According to r²SCAN, calcium magnesium nitride in P-3m1 has a c33 of 193.3 GPa, a c44 of 97.84 GPa, a ν (Hill average) of 0.201, a longitudinal sound velocity vl (polycrystalline) of 8.686 km s⁻¹, an isotropic aggregate VS of 5.313 km s⁻¹ and a Debye temperature derived from elastic moduli of 741.3 K.
At the LDA level, GeSnTe2 in P4/mmm shows an E_form of -0.15 eV/atom.
At the PET-MAD-S 1.6+D3(BJ) (machine-learned potential) level, GeSSe3Sn in P3m1 shows an E_form of -0.30 eV/atom.
According to GGA-PBEsol, a sheet of MoWS4 (+1.5% biaxial strain in its plane) has a lowest q = 0 optical phonon frequency ν_opt (minus sign if imaginary) of 139.7 cm^-1.
According to PET-OMat-S (machine-learned potential), Ge2Ni2PdRuSi2 in Pm has an E_form of -0.39 eV/atom.
According to GGA-PBEsol, fcc elemental rhodium has a mean atomic volume of 13.5 Å3/atom. Experimentally, Rh (Fm-3m) has a volume of 13.75 Å³/atom (diffraction).
According to GGA-PBEsol, Al6NbW in C2/m has a mean atomic volume of 15.3 Å3/atom.
According to Stillinger-Weber (force field), S3SeZn4 in P3m1 (under biaxial strain of +1% in the (0001) plane) has a strain energy Es of 1.584 meV/atom and an average in-plane stress (tensile positive) of 1.242 GPa.